Ru2B3 (P63/mmc), at 10 GPa by r²SCAN → volume 9.1 Å³ per atom [measured: Ru2B3 (P63/mmc) at ambient pressure: volume 9.36 Å³/atom (diffraction)]
orthorhombic GaO4Ta (Immm) by r²SCAN → volume 10.9 Å³ per atom